{"formula": "MgTa2O6", "sg": "P42/mnm", "case": "(001) surface, 4.6 Å film", "xc": "GGA-PBEsol", "VBM depth below vacuum [eV]": 7.30}
{"formula": "monoclinic HfO2", "sg": "P21/c", "case": "neutral point defect V_Hf, 24 atoms/cell", "xc": "GGA-PBE", "mean outward displacement of first-shell atoms from the defect site [Å]": 0.182, "maximum displacement of a host atom from its unrelaxed position [Å]": 0.321}
{"formula": "AlZr3", "case": "thin film exposing the (111) face, ≈8 Å thick, Al → Tl substitution at the outermost Al sites", "xc": "GGA-PBEsol", "calculated Eg [eV]": 0.00}
{"formula": "AlCu", "sg": "P4/mmm", "case": "(110)-oriented surface, thickness t = 4.0 Å", "xc": "r²SCAN", "E_vac − EF [eV]": 4.54}
{"formula": "MgGeN2", "sg": "P3m1", "xc": "HSE06@PBE", "calculated Eg [eV]": 1.47, "expt.": "MgGeN2 (Pna21): band gap 4.28 eV (film, optical transmittance)"}
{"formula": "Nb2ZrTiO8", "sg": "Pm", "xc": "GGA-PBEsol", "cell volume per atom [Å³/atom]": 10.6}
{"formula": "Hf2S5Se3Zr2", "sg": "Cm", "case": "isolated sheet, 1-layer", "xc": "r²SCAN", "electron effective mass [m_e]": 0.40}
{"formula": "CuRh2S4", "sg": "I41/amd", "case": "neutral Cu vacancy, 28-atom cell, from the pure elements", "xc": "PW91", "remark": "doubtful: it includes the strain energy of another functional's geometry", "defect formation enthalpy ΔHf [eV]": 1.26}